Computed values

| Formula | Space group | Case | measured | Theory | Remark | Result |
|---|---|---|---|---|---|---|
| tetragonal MgRhCu2 | P4/mmm, tetragonal | - | - | DFT-LDA | - | average DOS within approximately ±0.4 eV of the Fermi level 0.517 states/eV per atom |
| monoclinic TaTiGe2Si2 | C2, monoclinic | fixed ZrTiGe2Si2 cell | - | OFR2 | - | average DOS within approximately ±0.2 eV of the Fermi level 0.346 states/eV per atom |
| Na2YSbTe4 | P2/m | - | - | DFT (PBEsol) | doubtful | m_e* 0.18 mₑ |
| beta-tellurium trioxide | - | +2.4% biaxial strain parallel to (0001), zero out-of-plane strain | - | r2SCAN meta-GGA | - | energy difference ΔE with respect to the unstrained lattice 7.370 meV atom⁻¹; mean biaxial stress (tension positive) 4.605 GPa |
| Zn2PbSiSbP3 | P1 | - | - | DFT-LDA | - | theoretical band gap E_g 0.00 eV |
| tetragonal GaAl4N2P3 | I-4m2, tetragonal | (001) plane strained biaxially by +0.8% | - | PET-OMat-S (machine-learned potential) | - | volume per atom 16.1 Å³/atom |
| TiPd2 | Immm | - | - | r2SCAN meta-GGA | - | room-temperature resistivity 12.5 μΩ-cm |
| Mg2SiO4 | Cmc21 | - | Mg2SiO4 (Pnma): volume = 10.34 Å³/atom (diffraction) | PBE0 | - | volume per atom 8.6 Å³/atom |
| hexagonal Dy2Ni2Te | P-6m2, hexagonal | - | - | DFT (PBEsol) | - | volume per atom 21.7 Å³/atom |
| monoclinic Ta5Ag | P2/m, monoclinic | - | - | EAM (force field) | - | largest normal-mode wavenumber at the simulation cell's Brillouin-zone center 184.2 1/cm |
| tetragonal ScHfO | P4/nmm, tetragonal | - | - | r2SCAN meta-GGA | - | average DOS within approximately ±0.2 eV of the Fermi level 0.554 states/eV per atom; isotropically averaged Drude plasma energy 3.583 eV; Drude plasma frequency for light polarized in the basal plane 3.636 eV; Drude plasma frequency for light polarized along c 3.474 eV; directionally averaged resistivity–mean free path product 14.32 10⁻¹⁶ Ω m²; product of resistivity and electron mean free path in the ab plane 15.28 10⁻¹⁶ Ω m² |
| trigonal ZrTi2Ni3Si3 | P3m1, trigonal | - | - | HSE06 hybrid DFT | - | theoretical band gap E_g 1.00 eV |